Computed values

[DFT-r2SCAN] Ca4Zn2Cd2As3P in Pm: calculated energy band gap = 0.89 eV
[DFT-HSE06] bismuth selenide (Bi2Se3) in P2_1/m, (100) slab, t_film = 7.2 Å: calculated energy band gap = 1.68 eV; vs experiment: bulk Bi2Se3 (tetradymite, R-3m): band gap = 0.27 eV (298 K)
[DFT-HSE06] (101)-oriented intermetallic AuCu surface in I4_1/amd, t_film = 10.3 Å: calculated energy band gap = 0.00 eV
[r²SCAN+D3(BJ)] Y2SSe2 in R3m: calculated energy band gap = 2.40 eV
[HISS] C3NH5Br in P-1: calculated energy band gap = 5.31 eV
[r²SCAN+rVV10] NiCO5 in P1 (remark: doubtful: the run may have ended in a false, metastable or unconverged electronic or spin state): calculated energy band gap = 1.14 eV
[DD-PBE0] Sr2ZnGe2OS6 in P-421m: calculated energy band gap = 4.12 eV; vs experiment: band gap = 3.73 eV (optical)
[DFT (LDA)] Si3GeS4Se4 in P1: calculated energy band gap = 2.09 eV
[DFT-HSE06] zirconium indium nitride (Zr2InN) in Cmcm, (001) slab, t_film = 4.6 Å: calculated energy band gap = 0.00 eV
[DFT-HSE06] calcium iron cobalt carbide (CaFeCoC2) in I-4m2, (100) slab, t_film = 10.2 Å: calculated energy band gap = 0.00 eV
[GLLB-SC] Ba2Sr2PbTe5 in Amm2: calculated energy band gap = 2.56 eV
[DFT-PBEsol] intermetallic Mn2CoIrNi5 in Cm: calculated energy band gap = 0.00 eV
[DFT (LDA)] zirconium titanium tungsten nitride (ZrTi2WN2) in Amm2, (010) slab, t_film = 10.4 Å: calculated energy band gap = 0.00 eV
[DFT-HSE06] nickel selenide (NiSe2) in I4_1/amd, (110) slab, t_film = 9.7 Å: calculated energy band gap = 0.00 eV
[HSE03] La2Ni4Sb2CN in C2/m: calculated energy band gap = 0.00 eV
[DFT-HSE06] sodium titanium nickel sulfide (Na2TiNi2S4) in C2/m, (010) slab, t_film = 5.2 Å (remark: doubtful): calculated energy band gap = 0.99 eV
[DFT-PBEsol] strontium ruthenium nickel silicide (SrRuNiSi2) in I-4m2, (100) slab, t_film = 4.0 Å: calculated energy band gap = 0.00 eV
[DFT-r2SCAN] NbW2S4Te2 in Cm: calculated energy band gap = 0.00 eV
[HISS+SOC] lithium gold carbide (LiAuC2) in P-6m2, (11-20) slab, t_film = 13.1 Å: calculated energy band gap = 2.20 eV
[SG4] Zr3Ni4SiGe3 in Imm2: calculated energy band gap = 0.00 eV
[DFT-PBEsol] orthorhombic CaVO3: calculated energy band gap = 0.00 eV
[TM] cadmium tin selenide (CdSn5Se6) in C2/m, (010) slab, t_film = 18.8 Å (remark: doubtful: the gap is so narrow that the bands may be crossed or inverted): calculated energy band gap = 0.03 eV
[DFT-PBEsol] Nb2W2Mo in Fmm2, (010) surface, 4.5 Å film: calculated energy band gap = 0.00 eV
[r²SCAN+SOC] (10-11)-oriented intermetallic ZrTa2Ir2Ga2 surface in R-3m, t_film = 3.7 Å: calculated energy band gap = 0.00 eV
[SCAN+rVV10] low cristobalite (SiO2), (001) slab, t_film = 12.3 Å: calculated energy band gap = 4.25 eV; vs experiment: bulk SiO2 (phase not stated): band gap = 9.0 eV (indirect)
[DFT-PBEsol] intermetallic TiMnAl2 in P4/mmm: calculated energy band gap = 0.00 eV
[HISS] Bi2Sb2S3Se3 in Pmc21: calculated energy band gap = 1.73 eV
[rMS-RPBEl] Ca2Pd4InSn in P-3m1: calculated energy band gap = 0.00 eV
[HISS] (100)-oriented Ag2SiSe3 surface in Cmc2_1, t_film = 18.0 Å: calculated energy band gap = 2.39 eV
[DFT-HSE06] (100)-oriented intermetallic CuAuSn surface in I4/mmm, t_film = 4.1 Å: calculated energy band gap = 0.00 eV
[DFT-HSE06] intermetallic RhPtCu2 in R3m: calculated energy band gap = 0.00 eV
[HISS] Ba3RaF8 in Pm-3m: calculated energy band gap = 9.31 eV